Computed values

formula  symmetry  system  method  result  observed
As<sub>3</sub>Ga<sub>2</sub>In<sub>3</sub>P<sub>2</sub>  Cm  -  MACE-MPA-0 (machine-learned potential)  lowest zone-centre optic mode frequency (negative when imaginary) 54.08 1/cm  -
GeSe<sub>2</sub>Te<sub>3</sub>Y<sub>6</sub>  C2/m  (0 1 0) facet, 6.2 Å film  WC  electronic density of states near the Fermi level (within about 0.2 eV) 0.464 states/eV per atom  -
Mo<sub>6</sub>P<sub>4</sub>Zr  P-6m2  -  PBEsol+DMFT  largest long-lived d-shell local moment in the paramagnetic state 0.129 Bohr magnetons; maximum short-time (τ = 0) d-shell moment 1.757 Bohr magnetons; quasiparticle mass renormalisation 1.105  -
AuRb<sub>3</sub>Sn<sub>4</sub>  Pmmn  (1 0 0) facet, 10.6 Å film  DFT (r2SCAN)  valence band maximum below the vacuum level 3.04 eV  -
BaCd<sub>3</sub>HgSr  R3m  -  PET-OMAD-S (machine-learned potential)  atomic volume 27.6 Å³ per atom  -
V7Co  I4/mmm  (100) surface, 8.2 Å film  hybrid DFT (HSE06)  electronic density of states near the Fermi level (within about 0.2 eV) 0.660 states/eV per atom  -
In<sub>3</sub>PSb<sub>2</sub>  P-3m1  neutral phosphorus-on-antimony antisite (P<sub>Sb</sub>), 24-atom cell  DFT (r2SCAN)  electronic density of states near the Fermi level (within about 0.4 eV) 0.427 states/eV per atom  -
BrMnS<sub>2</sub>Sb  C2/m  chromium-for-manganese substitution (Cr<sub>Mn</sub>) (next to 4 Br and 2 S), 25% Cr  DFT (r2SCAN)  total spin magnetic moment of the cell 19 Bohr magnetons; largest single-site spin moment (m<sub>max</sub>) 4.500 Bohr magnetons  -
IrSiSr  P4/nmm  (1 0 0) facet, 10.2 Å film  HSEsol  calculated bandgap 0.00 eV  -
InO<sub>3</sub>Sb  -  2D sheet  sX-LDA  valence band maximum below the vacuum level 6.40 eV  -
α-magnesium orthogermanate  -  -  DFT (r2SCAN)  atomic volume 10.8 Å³ per atom  Mg2GeO4 (Fd-3m): volume 10.01 Å³/atom (diffraction)
ReSiTa  P31m  niobium-for-tantalum substitution (Nb<sub>Ta</sub>), 1 in 9  DFT (r2SCAN)  electronic density of states near the Fermi level (within about 0.4 eV) 0.533 states/eV per atom  -